Calculated properties

compound & space group & system & method & remark & net spin moment [μB per atom] & expt. \\
\hline
cubic HfZr$_3$Co$_4$Pt$_4$In$_4$ & P$\bar{4}$3m & noncollinear tetrahedral spin configuration & DFT-r2SCAN & - & 0.00 & - \\
trigonal RuCo$_6$Ag$_3$ & P3m1 & - & DFT-HSE06 & - & 1.34 & - \\
tetragonal Ca$_2$NiO$_3$F & P4/nmm & keeping the Sr$_2$NiO$_3$F lattice & DFT-PBEsol & - & 0.14 & - \\
rhombohedral KCrF$_6$ & R$\bar{3}$ & parallel (FM) spin order & DFT-PBEsol & - & 0.12 & - \\
Na2CoSe2 & Ibam & spins up-up-down & BEEF-vdW & - & 0.20 & - \\
tetragonal CrCo$_2$Ge & P4/mmm & pressurized to 4 GPa & MS-B86bl & - & 1.00 & - \\
cubic MnCo$_7$ & Fm$\bar{3}$m & +2% biaxial strain parallel to (001), zero out-of-plane strain & LAK & - & 2.00 & - \\
monoclinic Mn$_2$Fe$_2$PtNi$_3$ & C2/m & - & SOGGA & - & 0.00 & - \\
MnFe2SiGe & Pmma & - & HSEsol & - & 1.70 & - \\
cubic Mn$_3$Si & Pm$\bar{3}$n & pressurized to 6 GPa & DFT-HSE06 & doubtful: the cell isn't fully relaxed & 2.58 & - \\
cubic NbNi$_7$ & Fm$\bar{3}$m & - & DFT-PBEsol & - & 0.06 & - \\
trigonal CaEu$_2$Al$_6$Ge$_6$ & P$\bar{3}$1m & - & DFT-r2SCAN & - & 0.92 & - \\
hexagonal RuCo$_5$Cu$_2$ & P$\bar{6}$m2 & - & DFT-r2SCAN & - & 1.18 & - \\
orthorhombic MnRhNiGa & Pmmm & - & DFT-HSE06 & - & 1.23 & - \\
orthorhombic TbPtC$_2$ & Amm2 & uniaxial strain ε = +1% along [100] & DFT-PBEsol & - & 1.44 & - \\
tetragonal Ce$_2$PdIn$_8$ & P4/mmm & pressurized to 4 GPa & vdW-DF2 & - & 0.13 & - \\
trigonal KCdCrBr$_6$ & P312 & (0001) biaxial strain, ε = -0.5% & DD-PBE0 & - & 0.33 & - \\
tetragonal Ti$_2$Co$_3$Al & P4/mmm & (001) biaxial strain, ε = -0.75% & TM & - & 0.35 & - \\
hexagonal Mn$_3$Ge & - & - & LAK & - & 2.68 & Mn3Ge (D0_22, I4/mmm): saturation moment per atom 0.23 μB (298 K, composition Mn3.4Ge) \\
tetragonal Au$_2$CoSn & P4/mmm & - & TM & doubtful: it relaxed to a cell whose proportions differ from the given one's by over 8% & 0.47 & - \\
tetragonal CrMoN$_2$ & P4/mmm & pressurized to 3 GPa & PBEsol+SOC & - & 0.46 & - \\
tetragonal W$_2$FePt$_9$ & P4/mmm & - & HSE12 & - & 0.16 & - \\
Ti3MoRu3Co & P4mm & +2% biaxial strain in the (100) plane & HSEsol & - & 0.30 & - \\
MnRhPdGa & F-43m & - & revTPSS & - & 1.12 & - \\
tetragonal GdMnSi & P4/nmm & (100) biaxial strain, ε = -1% & r2SCAN+SOC & - & 3.21 & unstrained GdMnSi (P4/nmm): saturation moment per atom 1.667 μB (magnetisation) \\
NiGeO3 & R32 & - & DFT-PBEsol & - & 0.40 & - \\
RuAgF6 & R-3 & +1.2% uniaxial strain along [0001] & PBEsol0 & - & 0.38 & - \\
VNbO4 & I-4m2 & - & DFT (LDA) & - & 0.30 & - \\
Sr3Fe2SnS9 & P-3m1 & - & DFT-HSE06 & - & 0.63 & - \\
monoclinic CrAsS$_4$ & C2/m & initialized in form 2 of C2/m & DFT (LDA) & - & 0.35 & - \\
tetragonal ZrVFe$_2$Ir$_2$Ga$_2$ & P$\bar{4}$m2 & - & DFT-r2SCAN & - & 0.17 & - \\
NiFe & P4/nmm & - & DFT (LDA) & - & 1.45 & NiFe (alloy, Fm-3m): saturation moment per atom 1.64 μB (magnetic induction) \\